{"formula": "selenium trioxide", "sg": "Cmcm", "xc": "r2SCAN+D3(BJ)", "V/N [A^3/atom]": 18.9, "experimental value": "SeO3 (P-421c): volume = 15.32 Å³/atom (diffraction)"}
{"formula": "LiMgBN2", "sg": "I-4m2", "xc": "LDA", "V/N [A^3/atom]": 12.5}
{"formula": "TiMoAs2", "sg": "Pmc2_1", "xc": "PBEsol", "V/N [A^3/atom]": 16.2}
{"formula": "GdRhGa", "sg": "P-62m", "xc": "PBEsol", "V/N [A^3/atom]": 18.7}
{"formula": "LiCa2AgCl6", "sg": "R3", "case": "+1% equibiaxial strain in (0001)", "xc": "optPBE-vdW", "V/N [A^3/atom]": 25.3}
{"formula": "FeNi9Zn2", "sg": "P4/mmm", "xc": "PET-OMat-S (machine-learned potential)", "V/N [A^3/atom]": 11.2}
{"formula": "InSbSSe2", "sg": "P3m1", "case": "-1% [11-20] uniaxial strain", "xc": "rev-vdW-DF2", "V/N [A^3/atom]": 25.5}
{"formula": "ordered PtSe0.125S0.875", "sg": "P1", "case": "-1.6% [010] uniaxial strain", "xc": "GFN1-xTB (tight binding)", "V/N [A^3/atom]": 18.0}
{"formula": "ordered Mg0.8Zn0.2Te", "sg": "R3m", "xc": "vdW-DF2", "V/N [A^3/atom]": 35.8}
{"formula": "TiNiGe", "sg": "P-62m", "case": "-0.8% equibiaxial strain in (10-10)", "xc": "optPBE-vdW", "V/N [A^3/atom]": 14.0}
{"formula": "Ca2AlCrF10", "sg": "P-1", "case": "at 6 GPa", "xc": "HSE06", "V/N [A^3/atom]": 12.1}
{"formula": "RuIn3", "sg": "P4_2/mnm", "case": "+1% equibiaxial strain in (110)", "xc": "PBEsol", "V/N [A^3/atom]": 22.4}
{"formula": "ordered Mg0.6Hg0.2Zn0.2S", "sg": "R3m", "case": "+0.5% equibiaxial strain in (11-20)", "xc": "HSE06", "V/N [A^3/atom]": 22.9}
{"formula": "C22H24S2", "sg": "P-1", "case": "P = 1.5 GPa", "xc": "rVV10", "V/N [A^3/atom]": 8.3, "experimental value": "C22H24S2 (P-1) at ambient pressure: volume = 9.79 Å³/atom (300 K, diffraction)"}
{"formula": "SnBrI", "sg": "Pnma", "xc": "rVV10", "V/N [A^3/atom]": 34.7}
{"formula": "La2AsBi", "sg": "R-3m", "xc": "PBEsol", "V/N [A^3/atom]": 31.7}